- Li4PdCd3 [I4/mmm, tetragonal]: r2SCAN bulk modulus 44 GPa
- Sm3Ga5SnO14 [P3]: r2SCAN bulk modulus 144 GPa
- 3C-GaP: r2SCAN bulk modulus 88 GPa; vs lab value: bulk modulus 88.7 GPa
- BaSrH2I2 [P4mm]: r2SCAN bulk modulus 23 GPa
- Th2N2Se [P-3m1, trigonal]: r2SCAN bulk modulus 123 GPa
- Ac2GaRhO6 [R-3]: r2SCAN bulk modulus 183 GPa
- Li6O2(O2) [C2/m, monoclinic]: r2SCAN bulk modulus 81 GPa
- AgAlCl4 [I-4, tetragonal]: r²SCAN+rVV10 bulk modulus 13 GPa
- BaThN2 [P63/mmc]: r2SCAN bulk modulus 114 GPa
- Pb2CoTaO6 [Fm-3m, cubic]: r²SCAN+U bulk modulus 194 GPa
- RbBrF2 [R-3m, rhombohedral]: r²SCAN+rVV10 bulk modulus 26 GPa
- BaZr(AsO4)2 [C2/m, monoclinic]: r2SCAN bulk modulus 51 GPa
- Co2AlSi [Fm-3m]: r2SCAN bulk modulus 222 GPa
- Na3AgIn2 [Fd-3m]: r2SCAN bulk modulus 25 GPa
- Zr13Ni3Cu17Al [P1, triclinic]: r2SCAN bulk modulus 138 GPa
- BeICl [C2/c, monoclinic]: r²SCAN+rVV10 bulk modulus 12 GPa
- RaBaZnN2 [P4/nmm, tetragonal]: r²SCAN+rVV10 bulk modulus 59 GPa
- BaBeGeO4 [P3]: r2SCAN bulk modulus 55 GPa
- TbSc4S5 [I4/m]: r2SCAN bulk modulus 105 GPa
- LuRhC2 [Amm2]: r2SCAN bulk modulus 170 GPa
- Ba2Sr2Ti3GeO12 [Pn-3m, cubic]: PBEsol bulk modulus 182 GPa
- SrHgSn2O6 [Pmn21, orthorhombic]: r2SCAN bulk modulus 170 GPa
- NbNiSi [Pnma, orthorhombic]: r2SCAN bulk modulus 222 GPa
- YRh3C [Pm-3m, cubic]: r2SCAN bulk modulus 213 GPa
- Sb2O3 [P42/nmc, tetragonal]: r²SCAN+rVV10 bulk modulus 33 GPa; vs lab value: Sb2O3 (Pccn): bulk modulus 27 GPa (powder, high-pressure X-ray diffraction)
- LiTi3N4 [C2/m, monoclinic]: r2SCAN bulk modulus 241 GPa
- PbHfO3 [R3c]: r2SCAN bulk modulus 96 GPa; vs lab value: PbHfO3 (orthorhombic perovskite, Pbam): bulk modulus 142 GPa
- Y2PaBH4 [R3m]: r2SCAN bulk modulus 93 GPa
- BaSbSe2I [Pnma, orthorhombic]: r²SCAN+rVV10 bulk modulus 30 GPa
- ScCuCd [P-62m]: PBEsol bulk modulus 93 GPa
- Pt2CuZn [Fm-3m, cubic]: PBEsol bulk modulus 218 GPa
- BiO(IO3) [P21/c, monoclinic]: r²SCAN+D4 bulk modulus 64 GPa